First-principles data

crystal & symmetry & system & observed & functional & remark & calculated bandgap [eV] \\
\hline
O5 V1 W1 & Pmn21 & - & - & r2SCAN & - & 0.19 \\
Au1 Cs1 Cu1 I3 & Ama2 & - & - & PBE & - & 1.06 \\
SnGe3 & Cm & - & - & PBEsol & - & 0.00 \\
As3 In7 P4 & Cm & +1.2% equibiaxial strain in (001) & - & PBEsol & doubtful: the gap is so narrow that the bands may be crossed or inverted & 0.03 \\
hexagonal ZnS & - & uniaxial strain ∥ [11-20]: +0.8% & unstrained ZnS (2H, P63mc): band gap = 3.91 eV (2 K, gap at Gamma) & LDA & - & 2.49 \\
Hf1 O4 Ti1 & I-4m2 & +1.5% equibiaxial strain in (001) & Hf1 O4 Ti1 (orthorhombic, Pbcn): optical gap = 3.42 eV (nanostructure, nanocrystalline sputtered film, allowed indirect transition, optical transmission) & LDA & - & 2.03 \\
Cr1 N2 Nb1 & R-3m & external pressure of 15 GPa & - & PBEsol & - & 0.00 \\
Mo1 S1 Se1 & P63mc & - & Mo1 S1 Se1 (Janus 1H monolayer, P3m1): optical gap = 1.75 eV (monolayer, 77 K, photoluminescence) & HSEsol & - & 1.18 \\
Mg3 S3 Se1 Zn1 & Pmm2 & -3% equibiaxial strain in (001) & - & PW91 & - & 2.56 \\
wurtzite LiF & P63mc & - & LiF (NaCl structure, Fm-3m): band gap = 13.6 eV & PBE & - & 7.65 \\
Cd1 Ge2 O4 Zn1 & Cm & - & - & rVV10 & - & 0.97 \\
Hf1 O6 Pb2 Ti1 & P4mm & - & - & r2SCANh & - & 3.59 \\
WMo3S8 & Pmm2 & +2.4% biaxial strain in the (001) plane & - & LDA & - & 0.81 \\
Ge1 Se1 Sn1 Te1 & P4mm & +3% [100] uniaxial strain, lateral dimensions fixed & - & PBE0 & doubtful: the step to a band edge, which was taken from another method's bands, may not hold here & 0.51 \\
rutile SnO2 & P42/mnm & external pressure of 8 GPa & SnO2 (P42/mnm): band gap = 3.5 eV (n-type electrode) & PBE0@PBE & - & 3.89 \\
2H-PbI2 & - & - & band gap = 2.32 eV (298 K, direct) & PBE+D3(BJ) & - & 2.18 \\